Calculated properties

Task: estimate the r2SCAN+rVV10 result for Ba₂PdS₂F₂ (Cmcm).
Answer: bulk modulus 42 GPa

When LiFeO2 (disordered rock salt, Fm-3m) is measured, the bulk modulus is 152.8 GPa (300 K, synchrotron powder XRD).
Q: What does r2SCAN+U give for LiFeO₂ (lithium iron(III) oxide) (Pnma)?
A: The bulk modulus is 151 GPa.

Task: estimate the r2SCAN result for Mn₂Pd₃Pb (P4/nmm).
Answer: bulk modulus 75 GPa

Task: estimate the r2SCAN result for Li₂Ti₃N₄ (R3̄m).
Answer: bulk modulus 177 GPa

Q: What does r2SCAN give for Se8S (C2)?
A: The bulk modulus is 14 GPa.

Task: estimate the r2SCAN result for Zr₂AuN (Cmcm).
Answer: bulk modulus 180 GPa

Q: What does r2SCAN give for Zn₂Ti₃O₈ (Cmc2₁)?
A: The bulk modulus is 159 GPa.

Task: estimate the r2SCAN result for Rb₄Sc₁₅S₂₁ (Cm).
Answer: bulk modulus 44 GPa